We ran PET-OMat-S (machine-learned potential) on MoCo2Al [P4/mmm] and found that its enthalpy of formation is -0.3 eV atom⁻¹.
We ran MS1 on Pt2B [Fddd] (remark: doubtful: it includes the strain energy of another functional's geometry) and found that its enthalpy of formation is -0.2 eV atom⁻¹.
When Sr4Cu2Al3 [C2/m] is calculated with HSE06 (remark: doubtful: it includes the strain energy of another functional's geometry), the enthalpy of formation is -0.1 eV atom⁻¹.
We ran PBEsol on Ti4Ir3 [P63/m] and found that its enthalpy of formation is -0.7 eV atom⁻¹.
We ran MACE-MPA-0 (machine-learned potential) on Ir8Si3Ge [Pm] and found that its enthalpy of formation is -0.4 eV atom⁻¹.
When PdCu5Ag3 [Imm2] is calculated with PBEsol, the enthalpy of formation is 0.0 eV atom⁻¹.
We ran PET-OMat-S (machine-learned potential) on Pb5SnSe4S2 [P2/m] and found that its enthalpy of formation is -0.5 eV atom⁻¹.
When MgOsO4 [Cmmm] is calculated with r2SCAN+D3(BJ), the enthalpy of formation is -1.7 eV atom⁻¹.
We ran r2SCAN on Ba4Mg4Ag4Al3Ga [R3m] and found that its enthalpy of formation is -0.2 eV atom⁻¹.
When Cd4Hg2MgZnTe8 [P1] is calculated with vdW-DF3-opt1, the enthalpy of formation is -0.4 eV atom⁻¹.
We ran PBEsol on FeRhNi2 [P4/mmm] and found that its enthalpy of formation is 0.0 eV atom⁻¹.
When FeAl [Imma] is calculated with HSE06 (remark: doubtful: it includes the strain energy of another functional's geometry), the enthalpy of formation is -0.1 eV atom⁻¹. Experimentally, FeAl (Pm-3m) has a formation enthalpy of -50 kJ/mol (thermochemical measurement).
We ran r2SCAN on Mg6In2Ga [Immm] and found that its enthalpy of formation is -0.1 eV atom⁻¹.
We ran rMS-RPBEl on Ag5Cu4 [R3] (remark: doubtful: it includes the strain energy of another functional's geometry) and found that its enthalpy of formation is 0.1 eV atom⁻¹.
We ran PET-MAD-S 1.6+D3(BJ) (machine-learned potential) on Ca6S5 [C2/m] and found that its enthalpy of formation is -2.3 eV atom⁻¹.
When Ga2AlTe3 [C2/m] is calculated with rev-vdW-DF2, the enthalpy of formation is -0.4 eV atom⁻¹.
We ran PBEsol on Hg3ZnSe4 [I-42m] and found that its enthalpy of formation is -0.3 eV atom⁻¹.
We ran rev-vdW-DF2 on TiPt4S3Se7 [Cm] and found that its enthalpy of formation is -0.6 eV atom⁻¹.
When Ba2AgO3 [Immm] is calculated with HSE06, the enthalpy of formation is -1.8 eV atom⁻¹.
We ran WC on In3Al2Sb5 [R3m] (remark: doubtful: it includes the strain energy of another functional's geometry) and found that its enthalpy of formation is -0.1 eV atom⁻¹.
When Ti10B3C3Si4 [P2/m] is calculated with HSE06 (remark: doubtful: it includes the strain energy of another functional's geometry), the enthalpy of formation is -0.8 eV atom⁻¹.
When HfV2Ta6C6 [Immm] is calculated with PBEsol, the enthalpy of formation is -0.6 eV atom⁻¹.
When BeCdHgS3 [P3m1] is calculated with LDA (remark: doubtful: it includes the strain energy of another functional's geometry), the enthalpy of formation is -0.6 eV atom⁻¹.
We ran HSE06 on Hf2ZrVMn2Si4 [Cm] and found that its enthalpy of formation is -0.3 eV atom⁻¹.